Sb6SSe4Te4, Si substituting for Sb (site 3 of 4) in a sheet, 16.7% Si; DFT (PBEsol) (remark: doubtful); net spin moment of the cell 0.219 μB; largest spin moment on one atom 0.033 μB
Bi2Sb2SeSTe4 [Cm], sheet, 1 layer; MACE-MPA-0+D3(BJ) (machine-learned potential); cleavage energy 0.44 J/m²
Ta<sub>3</sub>WMo<sub>2</sub> intermetallic [Amm2, no. 38], neutral V<sub>Ta</sub> defect (next to 2 Mo, 4 Ta and 2 W), 36-atom cell, from the pure elements; DFT (PBEsol); formation energy 4.05 eV
In<sub>2</sub>MoO<sub>6</sub> (indium molybdenum oxide) [P4<sub>2</sub>/mnm, no. 136], (001) facet, 4.8 Å film; DFT (PBE); mean distance to the nearest neighbour 1.978 Å; distance between the film's outermost nuclei 2.928 Å; shortest distance between two atoms 1.932 Å
Al6C3N2 [R-3m], O substituting for C (4-fold site), 16.7% O; DFT (PBE); calculated gap between filled and empty levels 0.000 eV
Sc<sub>2</sub>AlN<sub>3</sub> (scandium aluminum nitride) [Immm, no. 71]; DFT (r2SCAN); bulk modulus 225 GPa
(010)-oriented InGaAl₂Sb₄ surface [Cm], 4.4-Å-thick slab; DFT (r2SCAN); ionization potential 5.20 eV
epsilon-GaTe [P-6m2], sheet, 1 layer; vdW-DF2; calculated band gap 1.56 eV [experimental value: GaTe (C2/m): band gap = 1.67 eV (nanostructure, 4 layers, room-temperature photoluminescence peak)]
α-cristobalite SiO2 [P41212], (001) surface, 8.8 Å film; DFT (PBEsol); ionization potential 8.07 eV [experimental value: SiO2 (amorphous): ionisation energy = 9.4 eV]
ordered CuIn<sub>0.5</sub>Al<sub>1.5</sub> [Fmm2, no. 42], neutral In<sub>Cu</sub> defect, 36-atom cell, from the pure elements; optB88-vdW (remark: doubtful: it includes the strain energy of another functional's geometry); formation energy 1.73 eV
(100) AlGa<sub>2</sub>As<sub>2</sub>Sb surface [Pmn2<sub>1</sub>, no. 31], 8.2 Å film; vdW-DF-C09; ionization potential 4.89 eV
carbon [R-3m, no. 166], atomically thin sheet, 2 layers; DFT-LDA; cleavage energy 0.14 J/m²
aluminium nitride [F-43m, no. 216]; DFT (PBE); bulk modulus 194 GPa [experimental value: AlN (wurtzite, P63mc): bulk modulus = 202 GPa]
PbCs<sub>2</sub>GeI<sub>4</sub>Br<sub>2</sub> [I4/mmm, no. 139]; DFT (PBEsol); volume 41.5 Å³ per atom
NbSrKPO<sub>6</sub> [F-43m, no. 216], neutral H<sub>i</sub> defect, 40-atom cell; DFT (r2SCAN); largest shift of a host atom 0.378 Å
Co<sub>3</sub>Au intermetallic [Pm-3m, no. 221]; DFT (PBEsol); density of states within about 0.4 eV of the Fermi level 1.091 states/eV per atom; spin polarisation near the Fermi level -75.54 %; largest spin moment on one atom 1.786 μB
Be24HfMn [C2/m], Ge substituting for Be (site 5 of 10), 1 in 24; MACE-MPA-0 (machine-learned potential); substitution energy 1.06 eV
PbSiAs2 [R3m], sheet, 2 layers; PBE+D3(BJ); cleavage energy 0.27 J/m²
ordered Si<sub>0.5</sub>Ge<sub>0.5</sub> [P2<sub>1</sub>/m, no. 11], S<sub>Ge</sub> defect (next to 3 Ge and 1 Si), under +2% of biaxial strain in the (001) plane ({110} on the underlying cubic axes), 1 in 16; DFT (r2SCAN) (remark: doubtful: it includes the strain energy of another functional's geometry); substitution energy 1.46 eV
ferroelectric lithium metatantalate [R3c, no. 161]; PET-OMat-S (machine-learned potential); bulk modulus 124 GPa [experimental value: bulk modulus = 124.6 GPa (single crystal, 298 K, constant E, Reuss value from measured single-crystal elastic constants)]
ReSSe [R3m, no. 160]; rev-vdW-DF2; density of states within about 0.4 eV of the Fermi level 0.651 states/eV per atom
orthorhombic germanium(II) sulfide, atomically thin sheet, 2 layers; DFT-LDA; ionization potential 5.11 eV [experimental value: GeS (orthorhombic (GeS-type, Pnma)): ionisation energy = 5.7 eV (photoemission)]
ordered CdSe<sub>0.75</sub>S<sub>0.25</sub> [P-43m, no. 215]; DFT (PBEsol); transverse speed of sound in a polycrystal 1.700 km/s; elastic Debye temperature 189.4 K
CoNi<sub>3</sub>Si<sub>8</sub> (cobalt nickel silicide) [Pmmm, no. 47], neutral Ni<sub>Si</sub> defect (next to 4 Ni), 24-atom cell, from the pure elements; PET-OMat-S (machine-learned potential); formation energy -0.14 eV